Simulation summary

- Al2BAs3 (P3m1), +1% uniaxial strain along [0001]: DFT-r2SCAN volume per atom 20.0 Å³ per atom
- Sr4SbPBr2 (I-4m2), at 1 GPa: r2SCAN+SOC volume per atom 33.1 Å³ per atom
- Al$_{4}$MgSr (P6/mmm): DFT-PBEsol volume per atom 21.9 Å³ per atom
- AlIn$_{2}$ScN$_{4}$ (Cmmm), -1% uniaxial strain along [001]: PET-MAD-S 1.6 (machine-learned potential) volume per atom 11.1 Å³ per atom
- AlInAu$_{2}$S$_{2}$Se$_{2}$ (C2): PET-OMat-S (machine-learned potential) volume per atom 26.1 Å³ per atom
- BaAuO2 (C2/m): PET-OMAD-S (machine-learned potential) volume per atom 17.6 Å³ per atom
- Ga$_{3}$Sr$_{3}$Ge$_{2}$SbO$_{14}$ (P321), -1.5% biaxial strain in the (0001) plane: DFT-r2SCAN volume per atom 13.3 Å³ per atom
- CdZnCuMgSe$_{4}$ (I$\bar{4}$): BEEF-vdW volume per atom 25.8 Å³ per atom
- In$_{2}$AlGa$_{2}$Sb$_{5}$ (R3m): DFT-PBEsol volume per atom 31.1 Å³ per atom
- Ga2Al3As5 (Cm), -2.4% uniaxial strain along [100]: DFT-PBEsol volume per atom 22.5 Å³ per atom
- Zn$_{3}$Mg$_{3}$S$_{2}$Te$_{3}$Se (Cm), +1% uniaxial strain along [010]: GAM volume per atom 28.2 Å³ per atom
- Sr4Ag3AuP2Sb2 (Imm2): DFT-r2SCAN volume per atom 26.0 Å³ per atom
- Cs2VI3F (Immm), +2% uniaxial strain along [010]: DFT-r2SCAN volume per atom 37.7 Å³ per atom
- Zn$_{3}$Cd$_{2}$Te$_{5}$ (R3m): PET-OMAD-S (machine-learned potential) volume per atom 30.4 Å³ per atom
- MoZrSi (P$\bar{6}$2m): r2SCAN+D3(BJ)-ATM+SOC volume per atom 16.7 Å³ per atom
- AlB2-type tungsten diboride: PET-MAD-S 1.6 (machine-learned potential) volume per atom 8.7 Å³ per atom; vs experimental value: volume 8.03 Å³/atom (diffraction)
- GaIn$_{3}$Se$_{3}$S (Cm), +0.5% uniaxial strain along [001]: rVV10 volume per atom 28.6 Å³ per atom
- Lu3Y2GaN6 (P-6m2): DFT-r2SCAN volume per atom 15.5 Å³ per atom
- Pd$_{2}$Nb$_{5}$Hf (Immm): DFT-PBEsol volume per atom 17.1 Å³ per atom
- Mo$_{5}$Er (P4/mmm): DFT-r2SCAN volume per atom 17.1 Å³ per atom
- Cu$_{2}$NaKTe$_{2}$ (C2/m): r2SCAN+D3(BJ) volume per atom 25.2 Å³ per atom
- rock-salt magnesium selenide, +1.2% uniaxial strain along [001]: PET-OMat-S (machine-learned potential) volume per atom 21.0 Å³ per atom
- W3MoS4O4 (Pm): r2SCAN+D3(BJ) volume per atom 14.6 Å³ per atom
- Ba2InO3F (P4/nmm): DFT-HSE06 volume per atom 17.3 Å³ per atom